Calculated properties

CdZn2Te3 (space group C2221, #20) / HSE06@PBE / theoretical smallest valence-to-conduction band gap at the same k-point: 1.749 eV
RuFe3Si4 (space group R3, #146) / DFT (PBEsol) / enthalpy of formation: -0.60 eV atom⁻¹
Hf3NbN4 (space group R-3m, #166), (0001) in-plane biaxial strain of -2% / WC / theoretical band gap: 0.00 eV
α-cadmium orthotellurate, (010) in-plane biaxial strain of +3% / PET-MAD-S 1.6 (machine-learned potential) / cell volume per atom: 13.0 Å³/atom
MgMn2O4 (magnesium manganite) (space group Fddd, #70) / SCAN / largest local magnetic moment (spin contribution): 3.649 Bohr magnetons
ZnGeN2 (space group R3m), -1% uniaxial strain along [0001] / MACE-MPA-0+D3(BJ) (machine-learned potential) / cell volume per atom: 11.8 Å³/atom [measured: unstrained ZnGeN2 (Pna21): volume = 11.40 Å³/atom (diffraction)]
LaH2F (space group P6/mmm, #191), -1% axial strain in the [11-20] direction / DFT (PBEsol) / lowest optical phonon frequency at Γ (imaginary shown as negative): 39.87 1/cm / average electronic part of the relative permittivity: 3.988
ScPdSb (space group F-43m), on the lattice of ScNiSb / DFT (LDA) / bulk elastic modulus: 210 GPa
RbNaCuBr4 (space group I-4m2, #119) / DFT (LDA) / density of states within about 0.2 eV of the Fermi energy: 0.437 states/eV per atom / largest local magnetic moment (spin contribution): 0.000 Bohr magnetons
HfTi3N4 (space group Cmmm, #65) / DFT (PBE) / lattice parameter a: 6.116 Å / cell length b: 8.667 Å / c-axis length: 3.071 Å / volumetric mass density: 7.714 g cm⁻³ / mean nearest-neighbour distance: 2.152 Å
SnSi3 (space group R3m) / DFT (PBE) / cell volume per atom: 24.0 Å³/atom
B2 AuMg / MS2 / density of states within about 0.2 eV of the Fermi energy: 0.279 states/eV per atom / average Fermi velocity: 13.48 10⁵ m/s
SnSi2Ge3 (space group P3m1, #156), -1% axial strain in the [1-100] direction / MACE-MPA-0 (machine-learned potential) / cell volume per atom: 24.1 Å³/atom
cubic CaZrO3 (space group Pm-3m), started as Pm-3m / DFT (PBE) / enthalpy of formation: -3.15 eV atom⁻¹ [measured: CaZrO3 (Pnma): formation enthalpy = -1767 kJ/mol (298 K, Kubaschewski's thermochemical tables)]
ReSTe (space group P-3m1, #164) / DFT (r2SCAN) / theoretical band gap: 0.00 eV
FePtSb (space group P-62m, #189), at 6 GPa / DFT (PBEsol) / density of states within about 0.2 eV of the Fermi energy: 1.227 states/eV per atom / spin polarization P close to the Fermi level: -57.25 % / largest local magnetic moment (spin contribution): 2.354 Bohr magnetons
MgZn6O7 (space group R3m) / DFT (PBEsol) / cell volume per atom: 11.8 Å³/atom
Zr2WSiO8 (space group R3m, #160), +0.75% axial strain in the [0001] direction / WC (remark: doubtful: the average over energy may be far from the value at the Fermi level itself, and can even change the other way) / density of states within about 0.4 eV of the Fermi energy: 0.322 states/eV per atom
Sr3SO6 (space group Cmcm, #63), at 2 GPa / SevenNet-0 (machine-learned potential) / cell volume per atom: 18.0 Å³/atom
Al2TeSe (space group R3m, #160) / revPBE+D3(BJ) (remark: without LO-TO splitting) / highest phonon wavenumber at q = 0 (without LO–TO splitting): 457 1/cm
Na2NbBiO6 (space group R-3) / mBJ / hole conductivity effective mass (directional harmonic mean): 4.275 m0
BiSbSeTe2, 2D slab / HSE06@PBE (remark: doubtful) / VBM depth below vacuum: 5.48 eV
YZrTaV (space group Pmm2, #25) / DFT (PBEsol) / density of states within about 0.2 eV of the Fermi energy: 1.076 states/eV per atom / average Fermi velocity: 2.989 10⁵ m/s
Zr3TiO8 (space group I-42m, #121), (110) in-plane biaxial strain of +2% / DFT (PBEsol) (remark: doubtful) / average electron effective mass: 2.38 m0